At the hybrid DFT (HSE06) level, ScAuGe (#186) (-0.5% uniaxial strain along [11-20]) shows a volume of 18.6 Å^3/atom. Measurements on unstrained ScAuGe (P63mc) find a volume of 18.34 Å³/atom (diffraction).